HSE run on ZnMnTi2O6 (R3) finished: calculated smallest direct band-gap energy E_g,dir = 3.14 eV
r²SCAN run on LaMnO₃ (Pnma) finished: largest atom-resolved magnetic moment = 3.39 Bohr magnetons, net magnetization = 0.78 T, spin polarization ratio at the Fermi energy (absolute value) = 100 %, energy of the lowest non-ferromagnetic order relative to the ferromagnetic state = 50.1 meV per magnetic atom [experimental value: ordered moment = 3.9 μB (perovskite, for Mn)]
r²SCANh run on Ag₂InBSe₄ (I-4) finished: calculated smallest direct band-gap energy E_g,dir = 1.68 eV, mass density = 5.84 g/cc, energy relative to the most stable decomposition products = 29 meV atom⁻¹
r²SCAN run on EuCu₂Si₂ (I4/mmm) finished: modulus of elasticity in shear = 67.6 GPa, E = 166 GPa
r²SCAN+U run on LiMnCl3 (R-3) finished: volume per atom = 20.7 Å3/atom
r²SCAN+rVV10 run on Be₁₁CAs₆ (R3) finished: mass density = 3.94 g/cc, atomisation energy per atom = 3.94 eV atom⁻¹
HSE run on CsTlF3 (Fm-3m) finished: volume per atom = 22.6 Å3/atom
PBEsol+DMFT at 600 K run on LiNiO2 (I41/amd), double counting: following, kelvin: 600 finished: proportion of states on the magnetic ions at that gap's poorer edge = 0.0 %
HSE run on LiFeF4 (Pbcn) finished: largest atom-resolved magnetic moment = 4.06 Bohr magnetons, net magnetization = 0.00 T, energy of the lowest non-ferromagnetic order relative to the ferromagnetic state = -47 meV per magnetic atom
GGA-PBE run on AsP (P2₁3) finished: calculated smallest direct band-gap energy E_g,dir = 0.99 eV [experimental value: P0.5As0.5 (alloy, Cmce): band gap = 0.26 eV (absorption edge from polarised infrared reflection)]
optB86b-vdW run on BaTe₂Cl (Cmcm) finished: ΔE_f = -1.50 eV atom⁻¹
r²SCAN+rVV10 run on K₂TlPaTe₄ (I-42m) finished: volume per atom = 37.5 Å3/atom